SnO$_2$ [No. 154] | PBEsol | m$_e$* 0.30 mₑ; vs measured: SnO2 (P42/mnm): electron mass 0.3 m_e (density-of-states)
D019 Ti$_3$Sn [No. 194] | PBEsol | cell length a 5.838 Å | unit-cell edge length c 4.700 Å | mass density 6.281 g/cc | mean nearest-neighbour (NN) spacing 2.881 Å; vs measured: a = 5.921, c = 4.762 Å (D0_19), density 6 g/cm³
rock-salt HfC [Fm-3m], -2.4% biaxial strain in the (001) plane | PET-OMat-S (machine-learned potential) | average volume per atom 12.0 Å³ per atom
BaSrTi2O6 [P4/mmm], P4/mmm order with 67% unlike pairs | PBEsol (remark: doubtful: the cells may differ in a second way, such as a distortion that only some of them made, so their differences needn't come from the stated change) | average volume per atom 12.2 Å³ per atom
Ti$_4$C$_3$ [No. 160] | PBE | electronic density of states near the Fermi level (within about 0.2 eV) 0.412 states/eV per atom
rock-salt AgCl [No. 225], [110] axis strained uniaxially by -1.5% | PBEsol+D3 | E(ε) − E(0) 0.328 meV per atom | stress along the uniaxial loading direction (positive for tension) -0.329 GPa
In$_2$AsSb [No. 115] | vdW-DF-cx | ΔE$_f$ -0.10 eV/atom
rock-salt GeSe [Fm-3m] | PET-MAD-S 1.6 (machine-learned potential) | bulk elastic modulus 58 GPa; vs measured: GeSe (Pnma): bulk modulus 37.9 GPa
PbHgSeTe [No. 186], (0001) biaxial strain, ε = +1.6% | PBE+D3(BJ) | E(ε) − E(0) 2.672 meV per atom | mean in-plane stress σ$_∥$ (positive = tensile) 0.735 GPa
W$_2$SeTe$_3$ [No. 164] | GLLB-SC | m$_e$* 0.54 mₑ
AlGa$_3$O$_6$ [No. 146], (10-10) biaxial strain, ε = +0.8% | HSE06@PBE | calculated band-gap energy 4.94 eV; vs measured: Al0.5Ga1.5O3 (alloy, monoclinic beta, C2/m): band gap 5.15 eV (film, XPS energy loss onset)
Li$_6$CoSb$_2$ [No. 189] | PET-OMat-S (machine-learned potential) | C$_{44}$ 6.37 GPa | Hill-averaged Poisson ratio 0.308 | longitudinal acoustic velocity (polycrystalline average) 3.810 km/s | v$_t$ (polycrystal) 2.008 km/s | elastic Debye temperature θ$_D$ 255.3 K